When ScSbSeTe2 (P21/m, monoclinic) (-1.5% equibiaxial strain in (001)) is calculated with PBE+D3(BJ), the volume is 28.3 Å³/atom.
We ran MACE-MPA-0 (machine-learned potential) on HfZrSiO6 (P2221, orthorhombic) (P2221 chemical order, 100% hetero-pairs) and found that its volume is 21.2 Å³/atom.
As measured, unstrained BiSe (Fm-3m) has a volume of 26.87 Å³/atom (diffraction). We ran PET-OMAD-S+D3(BJ) (machine-learned potential) on nevskite (bismuth monoselenide) (P-3m1, trigonal) (+1% equibiaxial strain in (0001)) and found that its volume is 27.5 Å³/atom.
When ordered Si0.5Ge0.5 (Cm, monoclinic) (-3% [100] uniaxial strain) is calculated with GFN1-xTB (tight binding), the volume is 24.5 Å³/atom.